According to PET-OMAD-S (machine-learned potential), delta-Ni5Ga3 has a cell volume per atom of 11.4 Å3/atom. Measurements on it find a volume of 11.92 Å³/atom (diffraction).
According to rev-vdW-DF2, MgCdZn2O4 (space group P4mm) (in the MgCdSn2O4 lattice) has a D(E) averaged from about 0.2 eV below to about 0.2 eV above EF of 0.105 states/eV per atom.
According to SevenNet-0 (machine-learned potential), RuPdPt2Ge4 (space group Pm) has a cell volume per atom of 16.5 Å3/atom.
At the PBE level, Hf2VSnSe8 (space group P-3m1) shows a D(E) averaged from about 0.4 eV below to about 0.4 eV above EF of 0.315 states/eV per atom, a spin polarisation near the Fermi level of 58.81 % and a maximum atom-resolved spin moment of 1.331 μ_B.
According to PBEsol, HfMoSeTe3 (space group P3m1) has a D(E) averaged from about 0.2 eV below to about 0.2 eV above EF of 0.304 states/eV per atom.
At the r2SCAN level, an isolated sheet of Zn2PBr (remark: doubtful) shows a conduction band minimum below the vacuum level of 3.39 eV.
According to PBEsol, TiWO5 (space group Amm2) (+1.2% isotropic strain within the (001) plane) has a cell volume per atom of 13.2 Å3/atom.
At the HSE06 level, Zn3SeTe2 (space group P-3m1) shows a calculated E_gap of 0.00 eV.
At the PBEsol level, Ni2ZnGe (space group Fm-3m) shows a B0 of 175 GPa.
At the PBE level, FeGa3 (space group P42/mnm) shows an orientationally averaged effective hole mass (harmonic average) of 1.597 m0.
According to r2SCAN, ZnTe (space group P6422) (+1.5% biaxial strain in the (0001) plane) has a strain energy per atom of 2.733 meV/atom and a mean in-plane stress σ∥ (positive = tensile) of 1.339 GPa.
According to r2SCAN, HfTiO4 (space group P-4m2) has a cell volume per atom of 10.4 Å3/atom.